Within DFT-HSE06, SnVO4 (space group I41md) is found to have a calculated smallest direct gap of 2.74 eV.
Within r2SCAN0, CaRh₂O₄ (calcium rhodium oxide) (space group Pnma, no. 62) is found to have a calculated smallest direct gap of 3.97 eV and a ρ of 6.94 g/cm3.
Within DFT-HSE06, dolomite-type BaTi(BO3)2 (space group R-3) is found to have a calculated smallest direct gap of 4.36 eV, a calculated electronic band gap Eg with SOC included of 4.34 eV, a ρ of 4.16 g/cm3 and an energy above the convex hull of competing phases of 1 meV/atom.
In experiments on Cu2ZnGeS4 (I-4), the band gap is 2.25 eV (single crystal, spectroscopic ellipsometry at room temperature) and the band gap is 1.85 eV (kesterite, direct). In experiments on Cu2ZnGeS4 (orthorhombic wurtz-stannite, Pmn21), the density is 4.35 g/cm³ (calculated from X-ray cell). Within DFT-HSE06, kesterite Cu2ZnGeS4 (space group I-4) is found to have a calculated smallest direct gap of 2.00 eV, a calculated electronic band gap Eg with SOC included of 2.00 eV, a ρ of 4.31 g/cm3 and an energy above the convex hull of competing phases of -19 meV/atom.
In₃AgAs₂Te₂ (space group P4̄m2, no. 115) was studied in HSEsol, where its calculated smallest direct gap equals 0.40 eV, its calculated electronic band gap Eg with SOC included equals 0.23 eV, its ρ equals 5.91 g/cm3 and its energy above the convex hull of competing phases equals 11 meV/atom.
calcium-ferrite-type Ga₂CaO₄ was studied in DFT-HSE06, where its calculated smallest direct gap equals 5.26 eV.
In experiments on MgSe (Fm-3m), the density is 4.2 g/cm³ (rock salt). In experiments on MgSe (zinc blende, F-43m), the band gap is 4.05 eV (300 K). Within HSEsol, NaCl-type MgSe is found to have a calculated smallest direct gap of 3.60 eV, a calculated electronic band gap Eg with SOC included of 2.51 eV and a ρ of 4.28 g/cm3.
Within DFT-HSE06, CuBi₂Se₃Cl (space group C2/m, no. 12) is found to have a calculated smallest direct gap of 1.37 eV.
Within DFT-HSE06, LaAgOSe (space group P4/nmm) is found to have a calculated smallest direct gap of 2.17 eV and a calculated electronic band gap Eg with SOC included of 2.05 eV.
In the lab, BiMgLi (F-43m) shows a band gap of 0.4 eV (antifluorite type). Within DFT-HSE06, half-Heusler BiMgLi is found to have a calculated smallest direct gap of 1.12 eV.
Within DFT-HSE06, TlSeS (space group C2) is found to have a calculated smallest direct gap of 1.14 eV.
Li₂HfN₂ (lithium hafnium nitride) (space group P3̄m1, no. 164) was studied in DFT-HSE06, where its calculated smallest direct gap equals 3.88 eV, its calculated electronic band gap Eg with SOC included equals 2.90 eV, its ρ equals 7.43 g/cm3 and its energy above the convex hull of competing phases equals -113 meV/atom.
Within DFT-HSE06, PrP₃O₉·5H₂O (space group P1̄, no. 2) (remark: 4f levels left out) is found to have a calculated smallest direct gap of 7.48 eV.
Within DFT-HSE06, Bi₂NiO₆ (bismuth nickel oxide) (space group P4₂/mnm, no. 136) is found to have a calculated smallest direct gap of 0.49 eV.
HgCu₂SiSeS₃ (space group Cm, no. 8) was studied in r2SCANh, where its calculated smallest direct gap equals 1.27 eV, its calculated electronic band gap Eg with SOC included equals 1.26 eV, its ρ equals 5.52 g/cm3 and its energy above the convex hull of competing phases equals 19 meV/atom.
Within DFT-HSE06, Zn5In2Te8 (space group I-4m2) is found to have a calculated smallest direct gap of 1.48 eV.
In₂Sb₄Se₉ (space group P3̄c1, no. 165) was studied in HSE06+D3, where its calculated smallest direct gap equals 0.22 eV, its ρ equals 5.93 g/cm3 and its energy above the convex hull of competing phases equals 128 meV/atom.
Within DFT-HSE06, BaZnBO₃F (space group P6̄, no. 174) is found to have a calculated smallest direct gap of 6.15 eV.
Within DFT-HSE06, Sc2Te3 (space group R-3c) is found to have a calculated smallest direct gap of 1.16 eV and a calculated electronic band gap Eg with SOC included of 0.77 eV.
Within DFT-HSE06, CuAlSeS (space group I212121) is found to have a calculated smallest direct gap of 2.64 eV.
Cu₂ZnIn₂S₅ (copper zinc indium sulfide) (space group Cm, no. 8) was studied in DFT-HSE06, where its calculated smallest direct gap equals 1.16 eV.
Ba₂AsCl (space group R3̄m, no. 166) was studied in DFT-HSE06, where its calculated smallest direct gap equals 1.73 eV.
Within DFT-HSE06, ZnIn₂SnO₆ (zinc indium tin oxide) (space group R3, no. 146) is found to have a calculated smallest direct gap of 3.07 eV, a ρ of 7.03 g/cm3 and an energy above the convex hull of competing phases of 45 meV/atom.
In experiments on CuGaO2 (R-3m), the band gap is 2.55 eV (powder, optical absorption) and the density is 6.034 g/cm³ (X-ray). In experiments on CuGaO2 (Pna21), the band gap is 1.47 eV (powder, diffuse reflectance absorption edge). delafossite CuGaO2 (space group R-3m) was studied in r2SCANh, where its calculated smallest direct gap equals 3.35 eV, its calculated electronic band gap Eg with SOC included equals 2.18 eV, its ρ equals 6.34 g/cm3 and its energy above the convex hull of competing phases equals -20 meV/atom.